First-principles data

With HSE06 hybrid DFT, we obtain for CsPO3 [Pca21] a calculated direct band gap of 6.85 eV.

Calculations on rhombohedral K$_3$Sr$_2$Bi$_3$Se$_8$ [R$\bar{3}$m] with r2SCAN+rVV10 yield an average volume per atom of 30 Å^3/atom.

With r2SCAN+U, we obtain for RbFeCr2O8 [C2/m] a net magnetic moment μ of 0.0 μ_B/atom.

Calculations on orthorhombic Rb$_2$PtAs$_2$ [Pnma] with r2SCAN meta-GGA yield a calculated energy band gap of 1.4 eV.

Measurements on CaCu3Ge4O12 (Im-3) find an ordered moment of 1.1 μB (polycrystal, for Cu, 5 K, SQUID saturation magnetization per Cu). Calculations on cubic CaCu$_3$Ge$_4$O$_{12}$ [Im$\bar{3}$] with GGA-PBE yield a maximum atomic magnetic moment μ$_{max}$ of 0.61 μ_B, a magnetisation μ$_{0M}$ of 0.18 T and an energy change from FM to the most stable non-FM ordering of 2 meV per magnetic atom.

When BaCN2 (phase not stated) is measured, the formation enthalpy is -63.8 kcal/mol (298 K). Calculations on BaCN2 [I4/mcm] with HSE06 hybrid DFT yield a ΔH$_f$ of -0.8 eV atom⁻¹.

With r2SCAN meta-GGA, we obtain for orthorhombic Mn$_3$Ni$_4$Cu$_2$Ga$_3$ [Immm] a net magnetic moment μ of 1.1 μ_B/atom.

With G₀W₀@r2SCAN, before the exciton, we obtain for Na3TaS4 [P-43m] a calculated E$_g$ (G0W0, no excitonic correction) of 5.96 eV.